Computed values

Formula & Space group & System & Theory & Remark & Result & experiment \\
\hline
Co2NiFe & I4/mmm & - & PET-OMat-S (machine-learned potential) & - & compression modulus 171 GPa & - \\
RhCo & Cmcm & - & TPSS & not the ground state & magnetic moment per atom 1.33 μB per atom & - \\
Ruddlesden-Popper ZrBa$_2$S$_4$ & - & - & HSE06@PBE & - & calculated direct gap E$_g$,dir 1.763 eV & - \\
proustite (silver orthothioarsenite) & - & - & GGA-PBEsol & - & electron effective mass m* 0.45 mₑ & - \\
MoW$_2$Ge$_3$Si$_3$ & I4mm & -1% biaxial strain in the (001) plane & r²SCAN & - & a-axis length 3.234 Å; cell length c 24.11 Å; density 10.09 g/cm^3; avg. NN distance r$_{NN}$ 2.612 Å; shortest center-to-vertex distance in the W coordination polyhedron 2.601 Å; longest W bond length in the first coordination shell 2.825 Å & - \\
indium metal & Im-3m & - & GGA-PBE & - & electronic density of states near the Fermi level (within about 0.2 eV) 0.484 states/eV per atom; Fermi-surface average of v$_F$ 14.20 10⁵ m/s; single-crystal elastic constant C11 33.29 GPa; single-crystal elastic constant C12 33.88 GPa; single-crystal elastic constant C44 9.30 GPa & - \\
Ca4Cr3O10 & I4/mmm & - & PBE+U & - & a-axis length 3.855 Å; cell length c 26.46 Å & - \\
CdLuGe & P6$_3$mc & - & PET-MAD-S 1.6 (machine-learned potential) & - & formation energy from the elements -0.39 eV atom⁻¹ & - \\
VTaN$_2$ & P3m1 & - & PW91 & doubtful: it includes the strain energy of another functional's geometry & formation energy from the elements -0.81 eV atom⁻¹ & - \\
cubic perovskite BaMoO3 & Pm-3m & - & LDA & - & Poisson's ratio from the Hill-averaged bulk and shear moduli 0.276; speed of sound (longitudinal, polycrystalline) 7.090 km/s; transverse sound velocity v$_t$ of the polycrystalline aggregate 3.942 km/s; Debye characteristic temperature from elastic data 560.1 K & - \\
Bi$_2$SeTe$_2$ & - & 2D sheet & GGA-PBEsol & without LO-TO splitting & highest Γ-point phonon frequency 159 cm-1 & - \\
Zn$_3$Rh$_3$Hf$_2$ & P4mm & +0.5% biaxial strain in the (001) plane & GGA-PBE & - & out-of-plane strain normal to (001) -0.681 % & - \\
SnGeSi$_4$ & C222$_1$ & - & PET-MAD-S 1.6 (machine-learned potential) & - & compression modulus 75 GPa & - \\
Al$_6$WTi & Cmmm & - & AM05 & doubtful: it includes the strain energy of another functional's geometry & formation energy from the elements -0.30 eV atom⁻¹ & - \\
alpha-divanadium pentoxide & Pmmn & - & MACE-MPA-0+D3(BJ) (machine-learned potential) & - & cell volume per atom 13.1 Å3/atom & volume = 12.65 Å³/atom (diffraction) \\
B$_2$AsSb & P3m1 & - & GGA-PBEsol & - & formation energy from the elements 0.25 eV atom⁻¹ & - \\
TaInC$_2$ & P6$_3$mc & on the lattice of InVC2 & GGA-PBEsol & - & lowest zone-centre optic mode frequency (negative when imaginary) 35.86 cm-1 & - \\
CsSn4As3 & P4/mmm & - & PET-MAD-S 1.6 (machine-learned potential) & doubtful: it relaxed to a cell whose proportions differ from the given one's by over 8% & cell volume per atom 31.9 Å3/atom & - \\
RuCo & Pm & +0.75% biaxial strain in the (001) plane & LDA & - & magnetic moment per atom 0.34 μB per atom & - \\
MgGeAs2 & Pna21 & - & PET-OMat-S+D3(BJ) (machine-learned potential) & without LO-TO splitting & highest Γ-point phonon frequency 300 cm-1 & - \\
Cd$_4$SSe$_2$Te & P3m1 & +1% biaxial strain in the (0001) plane, other dimensions held & r²SCAN & - & total energy per atom referenced to zero strain 1.554 meV atom⁻¹; average in-plane normal stress (+ tensile, − compressive) 1.079 GPa & - \\
NiFeB$_2$ & Pmn2$_1$ & +1.2% biaxial strain in the (001) plane & GGA-PBE & - & total energy per atom referenced to zero strain 3.248 meV atom⁻¹; average in-plane normal stress (+ tensile, − compressive) 5.419 GPa & - \\
SnAlBa & P-6m2 & - & PET-MAD-S 1.6 (machine-learned potential) & - & formation energy from the elements -0.58 eV atom⁻¹ & - \\
Ti$_2$BaSb$_2$S & P4/mmm & - & PET-OMat-S (machine-learned potential) & - & formation energy from the elements -0.93 eV atom⁻¹ & - \\